Calculations on AgTlSe2 (11-20) (R3m, no. 160) (film thickness 4.3 Å) with DFT-PBEsol yield an E_vac − E_VBM of 5.57 eV.

Calculations on In2PAs (11-20) (R-3m, no. 166) (film thickness 5.9 Å) with MS2 (remark: doubtful: it includes the strain energy of another functional's geometry) yield a specific surface energy of 0.81 J m⁻².

Calculations on rocksalt ZnO (Fm-3m, no. 225) with PBE+D3(BJ) yield an average volume per atom of 9.9 A^3/atom. In the lab, ZnO (P63mc) shows a volume of 11.90 Å³/atom (293 K, diffraction).

Calculations on PdCoO2 delafossite (11-20) (film thickness 4.2 Å) with PET-OMAD-S (machine-learned potential) yield a specific surface energy of 1.73 J m⁻².